Calculated properties

Within rVV10, a sheet of In4TeSe2S in Cm (2 layers) is found to have a calculated direct band gap of 0.928 eV. Within DFT-PBEsol, a nanosheet of PbTiCl6 in R3, #146 (layer count 1) is found to have a calculated direct band gap of 2.028 eV. Within DFT-PBE, the (010) face of Al6As3SbP2 in Cm, #8 (thickness t = 12.1 Å) is found to have a calculated direct band gap of 1.158 eV. The (11-20) face of Ga3Al2Sb5 in R3m, #160 (thickness t = 8.8 Å) was studied in DFT-PBE, where its calculated direct band gap equals 0.985 eV. In experiments on Al0.4Ga0.6Sb (alloy, F-43m), the band gap is 1.16 eV (300 K, cast ingot, p-type 8.6e17 to 2.8e18 cm-3, optical). The (110) face of K6Cl5Br in P2/m, #10 (thickness t = 11.8 Å) was studied in hybrid DFT (HSE06), where its calculated direct band gap equals 4.498 eV. The (11-20) face of In5P3Sb2 in R3m, #160 (thickness t = 6.5 Å) was studied in PBE0, where its calculated direct band gap equals 1.766 eV. A nanosheet of ZnCl2 (zinc dichloride) in R-3m, #166 (4L) was studied in rev-vdW-DF2, where its calculated direct band gap equals 4.145 eV. The (110) surface of SiO2 in C2221 (13.0 Å film) was studied in DFT (r2SCAN), where its calculated direct band gap equals 2.417 eV. In the lab, bulk SiO2 (P42/mnm) shows an optical gap of 8.75 eV (single crystal, 290 K, optical absorption threshold). The (10-11) face of C (carbon) in R-3, #148 (slab thickness 13.4 Å, H-passivated) was studied in HSE06@PBE, where its calculated direct band gap equals 4.959 eV. Experimentally, bulk C (diamond, Fd-3m) has a smallest direct gap of 7.3 eV (298 K). The (11-20) face of B2NP in R3m, #160 (thickness t = 8.7 Å) was studied in HSE03, where its calculated direct band gap equals 1.624 eV. The (100) face of BiSbSe3 in Pnma, #62 (thickness t = 11.6 Å) was studied in hybrid DFT (HSE06), where its calculated direct band gap equals 1.603 eV. Within AM05, Pb3Se2Te in C2/c, #15 is found to have a calculated direct band gap of 0.565 eV. Within PBE0@PBE, the (110) face of cubic aluminum nitride in F-43m, #216 (thickness t = 15.5 Å) is found to have a calculated direct band gap of 4.952 eV. In the lab, AlN (F-43m) shows a smallest direct gap of 5.93 eV (film, spectroscopic ellipsometry). Within PBE0@PBE, the (11-20) face of GaAl2Sb3 in P3m1, #156 (thickness t = 8.8 Å) is found to have a calculated direct band gap of 2.347 eV. The (001) face of orthorhombic indium monosulfide (thickness t = 5.9 Å) was studied in HSE06@PBE, where its calculated direct band gap equals 1.753 eV. Measurements on bulk InS (orthorhombic, Pnnm) find a smallest direct gap of 2.58 eV (single crystal, 10 K, optical absorption). Ga2Al2As3Sb in R3m, #160 was studied in hybrid DFT (HSE06), where its calculated direct band gap equals 0.423 eV. Within HSEsol, the (11-20) face of MgCdS2 in R3m, #160 (thickness t = 4.1 Å) is found to have a calculated direct band gap of 3.809 eV. CuPt-ordered AlGaAs2 in R3m, #160 was studied in RPBE+D3, where its calculated direct band gap equals 0.982 eV. The (100) face of InGa4As5 in I-4, #82 (thickness t = 18.2 Å) was studied in hybrid DFT (HSE06), where its calculated direct band gap equals 1.508 eV. Measurements on Ga0.8In0.2As (alloy, F-43m) find a band gap of 1.13 eV (film, 300 K, direct; epitaxial single crystal on (100) GaAs, n = 1e17-1e18 cm-3, electroreflectance). Within HSE06@PBE, the (100) face of CdBiS2Br in C2/m, #12 (thickness t = 13.3 Å) is found to have a calculated direct band gap of 1.784 eV. Sc2GaN3 in Immm, #71 was studied in revTPSS, where its calculated direct band gap equals 1.708 eV. The (010) surface of Nb2AsP in Imm2 (3.4 Å film) was studied in DFT-PBE (remark: doubtful: the gap is so narrow that the bands may be crossed or inverted), where its calculated direct band gap equals 0.080 eV. A nanosheet of γ-gallium(II) selenide (layer count 1) was studied in PBEsol+D3(BJ), where its calculated direct band gap equals 2.126 eV. Experiment gives GaSe (R3m) a band gap of 3.5 eV (film, doped, 1 layer, 77 K, Scanning tunnelling spectroscopy). Within DFT (r2SCAN), the (11-20) face of Si2GeSn in R3m, #160 (slab thickness 4.1 Å, H-passivated) is found to have a calculated direct band gap of 2.272 eV. The (001) surface of rock-salt LiCl in Fm-3m (12.9 Å film) was studied in hybrid DFT (HSE06), where its calculated direct band gap equals 7.095 eV. In experiments on bulk LiCl (rock salt, Fm-3m), the band gap is 9.4 eV (mostly low-temperature values). Within MS2, ZrTiO4 (zirconium titanate) in I-4m2, #119 is found to have a calculated direct band gap of 2.869 eV. In the lab, ZrTiO4 (alloy, Pbcn) shows a band gap of 3.65 eV (diffuse reflectance at room temperature). SnS2 (tin(IV) sulfide) in Fd-3m, #227 was studied in DFT-PBE, where its calculated direct band gap equals 1.272 eV. Experiment gives SnS2 (P-3m1) a smallest direct gap of 2.88 eV (optical measurement). A sheet of 1T-PtS2 in P-3m1 (4 layers) was studied in HSE06@PBE, where its calculated direct band gap equals 1.567 eV. CdPb3O4 in P4mm, #99 was studied in HSE06@PBE, where its calculated direct band gap equals 2.562 eV. The (010) surface of SnGeO4 in Cmmm (6.6 Å film) was studied in HSE06@PBE, where its calculated direct band gap equals 2.920 eV. The (100) surface of theta-Al2O3 in C2/m (11.6 Å film) was studied in DFT (LDA), where its calculated direct band gap equals 4.261 eV. Experiment gives bulk Al2O3 (α, R-3c) a band gap of 8.8 eV (300 K). A nanosheet of tungstenite (tungsten disulphide) in P63/mmc, #194 (2L) was studied in LDA (VWN), where its calculated direct band gap equals 1.788 eV. As measured, bulk WS2 (P63/mmc) has a smallest direct gap of 1.98 eV (300 K, A exciton transition energy, exciton binding not added).